Computed values

| compound | symmetry | system | method | remark | E_vac − E_VBM [eV] | experimental value |
|---|---|---|---|---|---|---|
| 3R-WS2 | R3m | sheet, 5 layers | PBE+D3(BJ) | doubtful | 4.82 | WS2 (R3m): ionisation energy 5.74 eV (film, 1 layer) |
| zinc-blende aluminium phosphide | F-43m, #216 | (110)-oriented surface, slab thickness = 5.8 Å | PBE+D3(BJ) | - | 5.59 | - |
| chalcopyrite lithium indium telluride | I-42d, #122 | (110)-oriented surface, slab thickness = 9.2 Å | HSE06 hybrid DFT | - | 6.15 | - |
| W2S3Se | Pm, #6 | ultrathin sheet, layer count 1 | HSE06@PBE | doubtful | 5.50 | - |
| NaLiC2 | Imm2 | (100) surface, 6.1 Å film | HSE06@PBE | - | 5.85 | - |
| Al3GaN4 | P3m1, #156 | (11-20)-oriented surface, slab thickness = 4.7 Å | GGA-PBEsol | - | 5.47 | - |
| W4SeS7 | - | neutral S vacancy (site 2 of 3) in a sheet, 36-atom cell | r2SCAN meta-GGA | doubtful | 5.84 | - |
| rock-salt silver(I) chloride | Fm-3m, #225 | (001)-oriented surface, slab thickness = 8.2 Å | HSE03 | - | 6.12 | AgCl (Fm-3m): ionisation energy 7.55 eV (UPS) |